First-principles data

r²SCAN0 run on trigonal Ga3AlP4 (space group P3m1, #156), +5.4% [0001]/[1-100] shear strain finished: computed band gap = 2.84 eV
DFT-LDA run on rock-salt GeS (space group Fm-3m) finished: V/N = 18.7 Å³ per atom [experiment: GeS (Pnma): volume = 20.48 Å³/atom (diffraction)]
DFT (PBEsol) run on TiSe2 (space group P21/m) finished: D(E) averaged from about 0.4 eV below to about 0.4 eV above E_F = 0.337 states/eV per atom, maximum zone-centre vibrational frequency of the computational cell = 309.2 cm-1
rVV10 run on monoclinic Mn4S3Te (space group Cm, #8) (remark: not the ground state) finished: D(E) averaged from about 0.2 eV below to about 0.2 eV above E_F = 0.614 states/eV per atom, spin polarisation of the electronic states near the Fermi level = -57.47 %, largest local spin magnetic moment μ_spin = 4.346 μB
DFT (PBEsol) run on monoclinic Pb5SrTe6 (space group C2/m, #12), +4.5% biaxial strain in (010), no Poisson relaxation (remark: without LO-TO splitting) finished: highest Γ-point phonon frequency = 106 cm-1
r²SCAN50+SOC run on CdTlGaSe2Te2 (space group C2) finished: computed lowest direct bandgap = 3.047 eV
DFT (PBEsol) run on AgYSSe (space group R3m) finished: second-order elastic constant C13 = 54.62 GPa, second-order elastic constant C33 = 83.74 GPa, second-order elastic constant C44 = 9.48 GPa, VRH Poisson's ratio = 0.379, longitudinal wave speed c_L in a polycrystal = 4.090 km s⁻¹, shear sound speed (polycrystalline) = 1.808 km s⁻¹
DFT (PBEsol) run on MgCdV2O7 (space group C2) finished: shear modulus (VRH average) = 29.38 GPa, Young's modulus E in the Hill approximation = 79.88 GPa, maximum zone-centre vibrational frequency of the computational cell = 919.6 cm-1, excess enthalpy over a mechanical mixture of C2/m Cd2V2O7 and C2/m Mg2V2O7 = 1.727 meV atom⁻¹, VRH Poisson's ratio = 0.359, longitudinal wave speed c_L in a polycrystal = 5.737 km s⁻¹
HSE06 hybrid DFT run on stannite CdCu2SiTe4 (space group I-42m, #121), +0.5% (001) biaxial strain finished: computed lowest direct bandgap = 1.267 eV, elastic strain energy = 0.280 meV atom⁻¹, average in-plane stress (tensile positive) = 0.313 GPa
SOGGA run on tetragonal AlAgTa (space group I4mm, #107) finished: V/N = 16.2 Å³ per atom
DFT (PBEsol) run on orthorhombic NaK2I2Br (space group Immm, #71) finished: mean clamped-ion dielectric constant = 2.965, long-wavelength index of refraction (isotropic average) = 1.722
vdW-DF3-opt2 run on tetragonal YMg2Sr (space group P4/mmm, #123) finished: lowest optical phonon frequency at Γ (imaginary shown as negative) = 88.37 cm-1
DFT (PBEsol) run on cubic W4TiSc (space group F-43m, #216) finished: V/N = 17.4 Å³ per atom
r²SCAN-L run on trigonal ZrHfSe2Te2 (space group P-3m1, #164) finished: D(E) averaged from about 0.2 eV below to about 0.2 eV above E_F = 0.222 states/eV per atom
PET-OMat-S (machine-learned potential) run on trigonal Sn6SiC (space group P3m1, #156), -0.75% (0001) biaxial strain finished: lowest optical phonon frequency at Γ (imaginary shown as negative) = 21.04 cm-1
r2SCAN meta-GGA run on monoclinic AgPt4 (space group C2/m, #12) finished: D(E) averaged from about 0.4 eV below to about 0.4 eV above E_F = 1.137 states/eV per atom
PET-OMAD-S (machine-learned potential) run on rhombohedral germylsodium (space group R3m, #160) (remark: without LO-TO splitting) finished: highest Γ-point phonon frequency = 1716 cm-1
DFT (PBEsol) run on orthorhombic HfNb2C3 (space group Immm, #71), at the lattice parameters of Nb2TiC3 finished: electron-phonon coupling strength λ = 0.517, electronic mean free path at T = 300 K = 7.158 nm
SOGGA run on monoclinic In3AlAg4Mg2Sr2 (space group Cm, #8) finished: E_form = -0.26 eV per atom
PBE0-1/3+SOC run on trigonal ScCsS2O8 (space group P-3m1, #164), at the lattice parameters of RbScS2O8 finished: computed lowest direct bandgap = 8.027 eV
PET-OMat-S+D3(BJ) (machine-learned potential) run on tetragonal InZn2AgSe4 (space group I-42m, #121), -3% (001) biaxial strain finished: lowest optical phonon frequency at Γ (imaginary shown as negative) = 34.17 cm-1
DFT-LDA run on rhombohedral Nb3Se2 (space group R-3m, #166) finished: E_form = -0.26 eV per atom
DFT (PBEsol) run on orthorhombic indium sulfide (space group Imm2, #44), uniaxial strain ∥ [100]: +2%, transverse dimensions constant finished: elastic strain energy = 1.998 meV atom⁻¹, uniaxial normal stress (compression negative) = 1.361 GPa
HSE06 hybrid DFT run on tetragonal GaHg2AgTe4 (space group I-42m, #121) finished: V/N = 33.1 Å³ per atom
PET-MAD-S 1.6 (machine-learned potential) run on cubic ZnRhIrSi (space group F-43m, #216) finished: longitudinal wave speed c_L in a polycrystal = 5.235 km s⁻¹, shear sound speed (polycrystalline) = 2.623 km s⁻¹, θ_D^el = 373.2 K
DFT (PBEsol) run on tetragonal AlGaFe2 (space group I4/mmm, #139) finished: length of lattice vector a = 4.028 Å, unit-cell parameter c = 5.692 Å, ρ = 7.494 g/cm^3, avg. NN distance r_NN = 2.466 Å, mean separation ⟨d⟩ between aluminum and its 8 closest neighbors = 2.466 Å
DFT (PBEsol) run on trigonal ScAcSeO6 (space group P312, #149) finished: V/N = 13.7 Å³ per atom
HSE06 hybrid DFT run on InSb-IV (space group Cmcm), -1.2% uniaxial strain along [001] finished: V/N = 27.8 Å³ per atom [experiment: unstrained InSb (F-43m): volume = 34.12 Å³/atom (diffraction)]
HSE06 hybrid DFT run on In2AlGaSe4 (space group C2), on the lattice of In2AlGaS4 finished: computed band gap = 0.58 eV
r2SCAN meta-GGA run on monoclinic CaAs2 (space group P21/m, #11) finished: VRH Poisson's ratio = 0.238, longitudinal wave speed c_L in a polycrystal = 4.538 km s⁻¹, shear sound speed (polycrystalline) = 2.662 km s⁻¹, θ_D^el = 308.5 K
DFT (PBEsol) run on LiAg2Al3O6 (space group C2/m) finished: V/N = 10.6 Å³ per atom
DFT (PBEsol) run on Li3Cl2At (space group Imm2), +2.4% biaxial strain in the (001) plane finished: lowest optical phonon frequency at Γ (imaginary shown as negative) = 60.84 cm-1, mean clamped-ion dielectric constant = 3.182, long-wavelength index of refraction (isotropic average) = 1.784